Computed values

- BaLuCuNiO5 [P4mm]: LDA volume 11.4 Å³ per atom
- Sn2GeS6 [P-3m1, trigonal]: vdW-DF3-opt1 volume 21.6 Å³ per atom
- Y3Ru2Sn [P4/mmm, tetragonal]: PBEsol volume 21.1 Å³ per atom
- Ga3NAs2 [I-4m2, tetragonal]: LDA volume 18.1 Å³ per atom
- Cd2HgS3 [P3m1, trigonal]: PBEsol volume 25.0 Å³ per atom
- GaBN2 [P-6m2], at 2 GPa: HSE06+D3 volume 12.3 Å³ per atom
- L12 TiPd3, uniaxial strain ∥ [111]: -2.4%: r2SCAN volume 14.6 Å³ per atom [expt.: unstrained TiPd3 (Pm-3m): volume = 13.94 Å³/atom (diffraction)]
- Cr5Al2CN2 [R-3m, rhombohedral]: r2SCAN (remark: not the ground state) volume 10.9 Å³ per atom
- Sn3Ge6Si5 [R3m, rhombohedral]: PET-MAD-S 1.6 (machine-learned potential) volume 24.3 Å³ per atom
- CuGa2SbSe2 [I-4m2, tetragonal]: PBEsol volume 23.9 Å³ per atom
- La3Pb4 [Immm]: PBEsol volume 32.8 Å³ per atom
- In2Ge [Fm-3m, cubic]: PET-OMat-S (machine-learned potential) volume 27.1 Å³ per atom
- HfTaSe4 [P-3m1, trigonal]: LDA volume 21.7 Å³ per atom
- W4Ni [I4/m, tetragonal]: PBEsol volume 14.8 Å³ per atom
- SrPbO3 [Pm-3m]: rMS-RPBEl volume 15.9 Å³ per atom [expt.: SrPbO3 (Pnma): volume = 14.54 Å³/atom (diffraction)]
- Ba2IrO4 [I4/mmm]: r2SCAN volume 15.4 Å³ per atom
- SrCuMnGe2 [I-4m2, tetragonal], uniaxial strain ∥ [001]: +1%: r2SCAN volume 19.5 Å³ per atom
- Pb2TiO4 [I4/mmm, tetragonal]: r2SCAN volume 14.1 Å³ per atom
- TaW7 [C2/m], -1.6% uniaxial strain along [100]: SevenNet-0 (machine-learned potential) volume 16.4 Å³ per atom
- Pb2Zn2SSe3 [P3m1, trigonal]: HSE06 volume 29.3 Å³ per atom
- Ti3Ru [Fm-3m, cubic], external pressure of 10 GPa: BEEF-vdW (remark: doubtful) volume 14.8 Å³ per atom
- Ba4Co4SiGe3 [I4mm], -1% biaxial strain in the (001) plane: N12 volume 25.3 Å³ per atom
- orthorhombic CHN [Imm2, orthorhombic]: PET-MAD-S 1.6+D3(BJ) (machine-learned potential) volume 13.5 Å³ per atom
- PtZn7 [Fm-3m, cubic], +1% equibiaxial strain in (110): SevenNet-0 (machine-learned potential) volume 14.4 Å³ per atom
- Pd2CuPb [Pmmn, orthorhombic]: PBEsol volume 15.9 Å³ per atom
- Ag2CuAu9 [C2/m], +1.5% biaxial strain in the (100) plane: HSE06 volume 17.4 Å³ per atom
- TiPt2Al [P4/mmm], -3% biaxial strain in the (001) plane: optB88-vdW volume 14.7 Å³ per atom
- NaAgIn2Se4 [Aem2, orthorhombic]: PET-MAD-S 1.6 (machine-learned potential) volume 29.3 Å³ per atom
- Ca3W2O7 [I4/mmm, tetragonal]: PBEsol volume 12.5 Å³ per atom
- Cu3Ni [P63/mmc, hexagonal]: MACE-MPA-0 (machine-learned potential) volume 11.7 Å³ per atom
- Rh8Ge [I4/mmm, tetragonal]: r²SCAN+rVV10 volume 13.6 Å³ per atom
- Pd5AuC2 [C2, monoclinic]: MACE-MPA-0 (machine-learned potential) volume 13.8 Å³ per atom